Simulation summary

## KI (space group #225), at a pressure of 2 GPa
GW (G0W0 from PBE) results
calculated smallest direct gap: 6.295 eV
experiment: KI (rock salt, Fm-3m) at ambient pressure: band gap 6.34 eV (mostly low-temperature values)

## YPtAs (space group #216)
PBE0 results
remark: doubtful: the run may have ended in a false, metastable or unconverged electronic or spin state
calculated smallest direct gap: 0.518 eV

## rock-salt MgS
GW (G0W0 from PBE) results
calculated smallest direct gap: 5.281 eV

## FeAs2 (space group Pnnm), at 20 GPa
HSE06 results
calculated smallest direct gap: 1.695 eV

## antifluorite Li₂S
GW (G0W0 from PBE) results
calculated smallest direct gap: 6.148 eV

## Ge₃Si (space group #156), biaxially strained by -3% in the (0001) plane
PBEsol0 results
calculated smallest direct gap: 1.601 eV

## c-BN
GGA-PBEsol results
calculated smallest direct gap: 8.800 eV
experiment: BN (hexagonal (h-BN), P63/mmc): smallest direct gap 6.45 eV (film, doped, 300 K, photocurrent excitation spectroscopy)

## defect chalcopyrite HgAl₂Se₄
HSE06@PBE results
calculated smallest direct gap: 2.398 eV